Calculated properties

We ran r2SCAN on Ca11In9Pt4 in Cmmm and found that its atomic volume is 26 Å3/atom.
We ran LDA on CoNi12Ge3 in P4/mmm and found that its atomic volume is 10 Å3/atom.
When Hf3N2Sc in P63/mmc is calculated with r2SCAN, the atomic volume is 16 Å3/atom.
We ran r2SCAN+rVV10 on YSiSe3 in P21/c and found that its atomic volume is 24 Å3/atom.
We ran PBEsol on N4YZr5 in C2/m and found that its atomic volume is 15 Å3/atom.
We ran r2SCAN on Ga3Ir4Mn in Pmmm and found that its atomic volume is 14 Å3/atom.
We ran r2SCAN on AlGe6Nd2 in C2/m and found that its atomic volume is 21 Å3/atom.
We ran r2SCAN on AlTaO4 in P2/c and found that its atomic volume is 10 Å3/atom. Measurements on AlTaO4 (C2/m) find a volume of 11.73 Å³/atom (diffraction).
We ran r2SCAN on RbPtSi in Pnma and found that its atomic volume is 32 Å3/atom.
We ran B3LYP on LiCu15Al16Se24S8 in P1 and found that its atomic volume is 22 Å3/atom.
When NaO8S2Y in I-4 is calculated with r2SCAN, the atomic volume is 11 Å3/atom.
When Cs2CuNbSe4 in Fddd is calculated with r2SCAN+rVV10, the atomic volume is 33 Å3/atom. In experiments on it, the volume is 33.39 Å³/atom (293 K, diffraction).
When HfIr2Mg in Fm-3m is calculated with r2SCAN, the atomic volume is 16 Å3/atom.
When La2N6SrTa2 in I4/mmm is calculated with HSEsol, the atomic volume is 15 Å3/atom.
We ran r2SCAN on N31Zr32 in Pm-3m (spin-paired calculation) and found that its atomic volume is 12 Å3/atom.
When CdGa4As4S in R3m is calculated with r2SCAN+rVV10, the atomic volume is 23 Å3/atom.
We ran r2SCAN+rVV10 on C2Er2Te in C2/c and found that its atomic volume is 19 Å3/atom.
We ran HSE06+D3 on Al5La3O12 garnet and found that its atomic volume is 12 Å3/atom.
When B2FLaO4 in Pbca is calculated with r2SCAN, the atomic volume is 12 Å3/atom.
We ran r2SCAN+rVV10 on AgCd2S2ScSe2 in Cm and found that its atomic volume is 26 Å3/atom.
When Lu16Cu15FeO48 in P1 is calculated with r2SCAN+U, the atomic volume is 11 Å3/atom.
We ran HSE06+D3 on Mg2P2Se6 in R-3 and found that its atomic volume is 22 Å3/atom. Experimentally, it has a volume of 23.91 Å³/atom (diffraction).
We ran r2SCAN+U on FeGaMnO4 in Imma and found that its atomic volume is 11 Å3/atom.
We ran r2SCAN on BSi16Zr20 in P1 (spin-paired calculation) and found that its atomic volume is 18 Å3/atom.